DFT results

Compound  Space group  System  Method  Remark  Theoretical electronic band gap [eV]  lab value
Sc2ZnSe4 spinel  -  -  GGA-PBEsol  doubtful: the gap is so narrow that the bands may be crossed or inverted  0.06  band gap = 1.33 eV (powder, band-to-band photoluminescence peak)
ordered HgS0.2Se0.8  R3m, No. 160  -1% uniaxial strain along [0001]  r²SCAN  -  0.00  -